Computed values

band alignment (HSE06, as a correction to r²SCAN+rVV10) gives a (211)-oriented surface of tetragonal KTbCl₄ in P4/nbm, no. 125 (against: Si) (remark: about 0.4 eV more on a face of like energy; 4f levels left out) a barrier for electrons from silicon by HSE06 at the most stable face of 1.10 eV and a limiting barrier from silicon by HSE06 of 1.10 eV.
DFT (r2SCAN) predicts that MgB2C2 in R-3c has a density of 2.45 g/cm³, an energy above competing phases of 42 meV/atom and a cohesive energy of 6.05 eV/atom.
r²SCAN+rVV10 predicts that rhombohedral LiCrTe₂ in R-3m, no. 166 has a shear modulus of 27 GPa and a Young's modulus of 67 GPa.
a learned potential, on slabs that it relaxed and DFT didn't predicts that hexagonal ZnAl in P-6m2, no. 187 (face: (0 0 1)) has a mean surface energy of the equilibrium shape, from slabs that a learned potential relaxed and DFT didn't of 0.91 J/m², a share of the equilibrium shape on its main form of face, from slabs that a learned potential relaxed and DFT didn't of 30 %, a flatness of the equilibrium shape, from slabs that a learned potential relaxed and DFT didn't of 1.05, an elongation of the equilibrium shape, from slabs that a learned potential relaxed and DFT didn't of 1, a sphericity of the equilibrium shape, from slabs that a learned potential relaxed and DFT didn't of 0.96 and a share of the equilibrium shape on {001}, from slabs that a learned potential relaxed and DFT didn't of 17 %.
r²SCAN+rVV10 predicts that monoclinic Hg₂AlBr₂Cl₃ in P2₁, no. 4 has a bulk modulus of 12 GPa.
r²SCAN+rVV10 predicts that a neutral Te vacancy in LiY2AgTe4 in P3m1 (Te-rich) has a formation energy of 2.0 eV.
hybrid DFT (HSE06) gives tetragonal Hf₇Pt₈Sn₄Sb₄ in I-4m2, no. 119 a calculated band gap of 1.3 eV.
DFT (r2SCAN) predicts that hexagonal W₂Ni₃Si in P6₃/mmc, no. 194 (remark: the magnetic order is undecided) has a net magnetic moment of 0.3 μB per atom.
r²SCAN+rVV10 gives the (001) surface of Th3C4As in I-42m a surface energy of 0.9 J/m².
DFT (r2SCAN) gives KZr2AsS2 in P-3m1 a formation energy of -1.6 eV per atom.
DFT (r2SCAN) gives a (11-24)-oriented surface of hexagonal BaAuSb in P6₃/mmc, no. 194 a surface energy of 0.6 J/m².
r²SCAN+rVV10 predicts that monoclinic Ag₂Ga₂Te₃Se in C2, no. 5 has a net magnetic moment of 0.0 μB per atom.
hybrid DFT (HSE06) predicts that ZnIBr in Pmmn has a calculated least direct gap of 3.21 eV and a calculated band gap with spin-orbit coupling of 3.05 eV.
r²SCAN+rVV10 gives the (11-21) surface of OsIr2 in P3112 a surface energy of 3.2 J/m².
DFT (r2SCAN) gives full-Heusler ScPd₂Sn a formation energy of -0.9 eV per atom.
DFT (r2SCAN) gives chalcopyrite BeCN₂ a formation energy of -0.5 eV per atom.
DFT (r2SCAN) predicts that interstitial H in LiCd2AlTe4 in I-4 has a volume that one added H atom takes up of 17.1 Å³.
DFT (r2SCAN) gives hexagonal Hf₂TaAlC₂ in P6₃/mmc, no. 194 a volume of 15 Å³ per atom.
DFT (r2SCAN) gives tetragonal BaCoN in P4/mmm, no. 123 a formation energy of -0.5 eV per atom.
r²SCAN+U, scaled to measurement gives Zn4TiGe2SiN8 in P21 an energy of Mn²⁺'s emission from r2SCAN+U of 2.13 eV.
r²SCAN+rVV10 predicts that a (112)-oriented surface of tetragonal Na₄Li₃Ba₈AgTe₈F₈ in P-42m, no. 111 has a surface energy of 0.6 J/m².
DFT (r2SCAN) predicts that monoclinic Ba₂Y₂Ni₄Ir₃H₂ in C2/m, no. 12 has a density of 7.65 g/cm³, a cohesive energy of 4.73 eV/atom and a states at Fermi level of 0.467 per eV per atom.
r²SCAN+rVV10 predicts that CsCl-type NaH has a volume of 12 Å³ per atom. As measured, NaH (Fm-3m) has a volume of 14.53 Å³/atom (diffraction).
DFT (r2SCAN) gives a (101)-oriented surface of tetragonal Sr₂CaAlO₄F in P4/mbm, no. 127 a surface energy of 1.0 J/m².